Calculated properties

HSE06@PBE predicts that the InGaAlP$_{3}$ (11$\bar{2}$0) surface (space group P3m1, #156) (thickness t = 5.9 Å) has an ionization potential of 5.91 eV.
r2SCAN predicts that a sheet of SnSSe (space group C2/m) (1 layer) has an ionization potential of 6.45 eV.
PBEsol+U gives the (111) surface of Cu2O (space group Pn-3m) (12.2 Å film) an ionization potential of 5.22 eV. When it is measured, the ionisation energy is 5.62 eV (cuprite, simple cubic, (111) face, 300 K, photoemission with 6 eV laser light).
PBE gives the silicon (111) surface (film thickness: 15.8 Å, termination: H) an ionization potential of 4.75 eV.
PBEsol gives the ordered Sc$_{0.5}$In$_{0.5}$N (11$\bar{2}$0) surface (space group P3m1, #156) (thickness t = 3.5 Å) an ionization potential of 4.55 eV.
r2SCAN gives the gallium arsenide (110) surface (thickness t = 10.1 Å) an ionization potential of 5.17 eV. When it is measured, the ionisation energy is 5.56 eV ((110) face).
PBEsol predicts that the 3C-silicon carbide (110) surface (film thickness: 12.3 Å, termination: H) has an ionization potential of 5.07 eV.
HSE06@PBE gives a sheet of bismuth telluride (space group R$\bar{3}$m, #166) (N = 2 layers) an ionization potential of 5.06 eV. In experiments on Bi2Te3 (R-3m), the ionisation energy is 5.3 eV (photoemission threshold).